Calculated properties

When tetragonal HfZnCu2Se4 (I-4) is calculated with MACE-MPA-0 (machine-learned potential), the lowest ω_opt(Γ) (< 0 if imaginary) is 44.43 1/cm.
We ran GGA-PBEsol on MnP-type NiSi (Pnma) (+0.8% biaxial strain in the (001) plane) and found that its average volume per atom is 11.9 Å³ per atom. When unstrained NiSi (Pnma) is measured, the volume is 12.09 Å³/atom (diffraction).
We ran LDA on orthorhombic Cu3AuO8 (Amm2) (remark: doubtful: it relaxed to a cell whose proportions differ from the given one's by over 8%) and found that its theoretical bandgap is 0.00 eV.
We ran r²SCAN on HfTiN (Pmn21) and found that its mean density of states in a window of roughly ±0.2 eV centred on E_F is 0.428 states/eV per atom.
When face-centered cubic titanium is calculated with MEAM (force field), the average volume per atom is 17.4 Å³ per atom. When Ti (P63/mmc) is measured, the volume is 17.64 Å³/atom (diffraction).
When cubic GdBa2SbO6 (Fm-3m) is calculated with PBE0, the net magnetization is 0.70 Bohr magnetons per atom.
When monoclinic Sn2Co2MgS2 (C2/m) is calculated with PET-OMat-S (machine-learned potential), the average volume per atom is 17.8 Å³ per atom.
When monoclinic BiY4AsO4 (C2/m) (-3% uniaxial strain along [010]) is calculated with GGA-PBEsol, the mean density of states in a window of roughly ±0.2 eV centred on E_F is 0.130 states/eV per atom, the strain energy is 5.530 meV/atom and the tension-positive uniaxial stress is -2.809 GPa.
We ran GGA-PBE on orthorhombic InAl3P4 (Amm2) (Ima2 order) and found that its total energy with respect to the P-43m-ordered phase is 6.565 meV/atom.
We ran GGA-PBEsol on rhombohedral Pb2OTe (R-3m) and found that its theoretical bandgap is 0.00 eV.
We ran HSE on triclinic ScAgSTe (P1) and found that its theoretical smallest valence-to-conduction band gap at the same k-point is 2.042 eV.
We ran GGA-PBEsol on Fe2PtPdNi4 (Pmmm) (+1% biaxial strain in the (001) plane) and found that its maximum first-shell bond length around iron is 2.585 Å and its lattice strain perpendicular to the (001) planes is -1.122 %.
When an atomically thin sheet of SnSO4 (tin(II) sulfate) (+1% biaxial strain in its plane) is calculated with HSE06@PBE, the ionization energy is 8.67 eV.
When hexagonal Nb2CO (P-6m2) is calculated with GGA-PBE, the a-axis length is 2.987 Å, the unit-cell parameter c is 5.886 Å, the crystal density is 7.807 g/cc, the mean nearest-neighbor separation is 2.251 Å, the shortest O–neighbor distance in the first coordination shell is 2.301 Å and the maximum first-shell bond length around oxygen is 2.301 Å.
When monoclinic VAlSr4O8 (C2/m) is calculated with r²SCAN (remark: doubtful), the CBM effective mass is 1.78 m₀.
When rhombohedral AlGaN2 (R-3m) is calculated with GGA-PBEsol (remark: without LO-TO splitting), the maximum zone-center phonon frequency (no LO-TO splitting) is 684 1/cm.
When Ti7Ag3Al4 (P4mm) is calculated with EAM (force field), the G_VRH is 24.82 GPa, the E_Hill is 67.69 GPa, the elastic constant C11 is 152.7 GPa, the elastic constant C12 is 49.06 GPa, the elastic constant C13 is 67.88 GPa and the elastic constant C33 is 88.16 GPa.
When YScTi2O6 (P-3m1) is calculated with GGA-PBE, the theoretical bandgap is 0.00 eV.
We ran PET-MAD-S 1.6 (machine-learned potential) on rhombohedral MnV3NbTa (R3m) (-1% biaxial strain in the (0001) plane) and found that its average volume per atom is 14.4 Å³ per atom.
When trigonal Al2Ga4N5P (P3m1) is calculated with PET-OMAD-S (machine-learned potential), the G_VRH is 80.65 GPa, the E_Hill is 206.6 GPa, the elastic constant C11 is 261.4 GPa, the elastic constant C12 is 111.4 GPa, the elastic constant C13 is 90.36 GPa and the elastic constant C33 is 308.6 GPa.
When petedunnite (ZnCaSi2O6) (+1.5% shear strain between [100] and [010]) is calculated with PET-OMat-S (machine-learned potential), the strain energy is 0.359 meV/atom and the shear stress is 0.642 GPa.
When bcc indium metal is calculated with revPBE (remark: doubtful: it includes the strain energy of another functional's geometry), the energy difference ΔE with respect to the R-3m phase is -2.53 meV/atom.
We ran Stillinger-Weber (force field) on rhombohedral Zn2Hg2Cd3Te7 (R3m) (+1.5% biaxial strain in the (0001) plane) and found that its strain energy is 3.790 meV/atom and its mean biaxial stress (tension positive) is 1.238 GPa.
We ran WC on alpha-elemental tin (Fd-3m) and found that its mean density of states in a window of roughly ±0.2 eV centred on E_F is 0.069 states/eV per atom.